As measured, unstrained Cr3Si (Pm-3n) has a volume of 11.81 Å³/atom (diffraction). Within PBEsol, trichromium silicide (space group Fm$\bar{3}$m, No. 225) (biaxial ε$_{∥}$ = +1%, (110) plane) is found to have a volume per atom of 11.4 A^3/atom.